Calculated properties

[DFT (r2SCAN)] Mn₃N (P6₃22, hexagonal), (112̄1) surface: workfunction = 4.07 eV
[DFT (r2SCAN)] La4Pd3Cu (Pmm2): shear modulus μ = 14 GPa, elastic modulus = 39 GPa
[an optimally tuned hybrid (PBE-based)] chalcopyrite CuInTe₂: tuned SR EXX fraction = 28.9 %, quadratic spread of the Wannier function used to tune the functional = 7.54 Å²
[DFT (r2SCAN)] Gd₆WO₁₂ (R3̄, rhombohedral): K0 = 150 GPa
[DFT (r2SCAN)] ScZrN₂ (P4/mmm, tetragonal): atomic volume = 11.7 Å³ per atom
[r²SCAN+rVV10, against HSE06's band edges] Ca₂Bi₁₀O₁₇ (P1, triclinic), silicon interstitial: donor transition level below the conduction band minimum = 0.87 eV
[DFT (r2SCAN)] CaRhIn2 (Pnma): ρ_calc = 6.95 g/cm^3, energy relative to competing phases = -36 meV per atom, crystal binding energy relative to isolated atoms = 3.71 eV per atom, DOS at EF = 0.35 per eV per atom
[DFT (r2SCAN)] ordered Ga₀.₅Al₀.₅N (Pmc2₁, orthorhombic): K0 = 204 GPa
[DFT (r2SCAN)] ScAgAl₅ (P4/mmm, tetragonal): ΔEf = -0.20 eV per atom
[DFT (r2SCAN)] Ca₂InPN₄ (I4̄, tetragonal): ρ_calc = 4.27 g/cm^3, energy relative to competing phases = 126 meV per atom, crystal binding energy relative to isolated atoms = 4.53 eV per atom
[r²SCAN+rVV10] Ag₃InCl₈ (C2/m, monoclinic): atomic volume = 24.1 Å³ per atom
[r²SCAN+rVV10] La3Ga4Ge4 (Immm): ρ_calc = 6.67 g/cm^3, energy relative to competing phases = 106 meV per atom, crystal binding energy relative to isolated atoms = 4.35 eV per atom, DOS at EF = 0.42 per eV per atom
[hybrid DFT (HSE06)] La₃SnN (Pm3̄m, cubic): calculated VBM–CBM gap = 0.00 eV
[hybrid DFT (HSE06)] LiCaGaN₂ (P2₁/c, monoclinic): calculated Eg^dir = 3.50 eV
[DFT (r2SCAN)] B19 MoPt, (1 0 0) surface: specific surface energy = 2.50 J m-2
[r²SCAN+rVV10] nickeline (NiAs) (P6₃/mmc, hexagonal): magnetization M = 0.00 μB per atom
[hybrid DFT (HSE06)] Al₄CON₂ (I4̄2m, tetragonal): calculated Eg^dir = 3.59 eV
[DD-RSH-CAM with spin-orbit coupling] SrGeO3 (Pm-3m): calculated VBM–CBM gap = 3.22 eV; vs experiment: band gap = 2.8 eV (cubic perovskite)
[r²SCAN0] Y₁₆CoW₇O₄₈ (P1, triclinic) (remark: the magnetic order is undecided): magnetization M = 0.04 μB per atom
[r²SCAN+rVV10] CaZn2Si2 (C2/m): ρ_calc = 4.26 g/cm^3, energy relative to competing phases = 7 meV per atom, crystal binding energy relative to isolated atoms = 3.39 eV per atom, DOS at EF = 0.12 per eV per atom
[DFT (r2SCAN)] Ta3MnFe8 (R3m): magnetization M = 1.64 μB per atom
[DFT (r2SCAN)] quadruple perovskite CaCu3Mn4O12 (Im-3): maximum local moment m_max = 2.42 μ_B, μ0M = 0.57 T
[r²SCAN+rVV10] hexagonal GdInO₃: atomic volume = 14.3 Å³ per atom; vs experiment: volume = 14.27 Å³/atom (273 K, diffraction)
[r²SCAN+rVV10] Zn₃Ga₂Se₆ (C2, monoclinic): ρ_calc = 5.26 g/cm^3, crystal binding energy relative to isolated atoms = 3.26 eV per atom
[r²SCAN+rVV10] Ni₂Te₄Br (Cmcm, orthorhombic): ΔEf = -0.24 eV per atom
[DFT (r2SCAN)] Sc₄AgIn₃ (P4/mmm, tetragonal), (2 1 4) surface: workfunction = 3.61 eV
[DD-r²SCANH with spin-orbit coupling] CsSb3O8 (C2/c): calculated VBM–CBM gap = 5.72 eV
[r²SCAN+rVV10] half-Heusler CaAuBi: ρ_calc = 9.14 g/cm^3, energy relative to competing phases = -95 meV per atom, crystal binding energy relative to isolated atoms = 3.63 eV per atom, DOS at EF = 0.09 per eV per atom
[optB86b-vdW] (NO₂)SbF₆ (Cmmm, orthorhombic): ρ_calc = 3.40 g/cm^3, energy relative to competing phases = -79 meV per atom
[r²SCAN+rVV10] Ge₂SiSe₆ (C2/c, monoclinic): ΔEf = -0.32 eV per atom
[DFT (r2SCAN)] Ni3Sn-type LaAl3 (P63/mmc): ΔEf = -0.48 eV per atom; vs experiment: formation enthalpy = -0.456 eV/atom (powder, direct calorimetry)
[DFT (r2SCAN)] MgInBr₃ (Pnma, orthorhombic): ΔEf = -1.33 eV per atom